First-principles data

Formula, Symmetry, Case, Functional, Remark, Result, experimental value
ordered AuAl1.25Ga0.75, P-42m, -, r2SCAN+SOC, doubtful: it includes the strain energy of another functional's geometry, ΔH_f -0.41 eV per atom, -
VGaCs4As4, I222, "biaxially strained by -3.6% in the (010) plane, cell otherwise fixed", LDA, -, computed band gap 0.00 eV, -
alpha-quartz GeO2, P3221, -, rigid-ion Morse (force field), -, V/N 16.6 Å³ per atom, volume 13.53 Å³/atom (diffraction)
NbTiN2, Pmm2, -, r2SCAN, -, density of states N(E) averaged over approximately E_F ± 0.2 eV 0.592 states/eV per atom; mean Fermi velocity ⟨v_F⟩ 2.851 10⁵ m/s; Hill shear modulus 180.6 GPa; Hill Young's modulus E_H 449.9 GPa; Poisson's ratio from the Hill-averaged bulk and shear moduli 0.246; polycrystalline longitudinal elastic wave velocity v_l 8.883 km/s, -
Hg2CdSeTe2, P3m1, +5.4% [1-100]/[11-20] shear strain, PBE, -, strain energy 4.481 meV atom⁻¹; shear stress 0.814 GPa, -
NbScB2, Pmc2_1, -, MS2, doubtful: it includes the strain energy of another functional's geometry, ΔH_f -0.58 eV per atom, -
LaPd2Sb2, P4/nmm, +0.5% biaxial strain in the (100) plane, r2SCAN, -, V/N 23.0 Å³ per atom, -
SnHfSi2O8, P2/m, Pm order with 67% unlike pairs, PBEsol, -, V/N 10.0 Å³ per atom, -
SnPbCo2Nd, P4/nmm, -, PBE, -, a-axis length 4.557 Å; unit cell dimension c 10.01 Å, -
ordered W0.5Mo0.5N, Pmm2, under uniaxial strain of -3.6% in the [001] direction, SCAN, -, density of states N(E) averaged over approximately E_F ± 0.2 eV 0.485 states/eV per atom; mean Fermi velocity ⟨v_F⟩ 5.920 10⁵ m/s, -
ordered Ge0.5Si0.5O2, Cmmm, external pressure of 2 GPa, PBE, -, electron effective mass m* 0.33 m_0, -
ordered In0.75Ga0.25Bi, P-43m, -, PBE, -, ΔH_f 0.01 eV per atom, -
InLiTl2Cl6, P-3m1, -, PBE, -, V/N 28.8 Å³ per atom, -
AgBr, F-43m, -, r2SCAN, -, m_h* (harmonic average over directions) 0.641 m_0, "AgBr (Fm-3m): hole mass 0.79 m_e (single crystal, polaron mass; one of two values from band anisotropy, cyclotron resonance)"
BiAlSc2O6, R3, R3 atomic arrangement with 88% mixed pairs, PBEsol, -, computed band gap 2.48 eV, -
Cu8NiMg14Ba6, Fm-3m, -, PBE, -, a-axis length 14.03 Å, -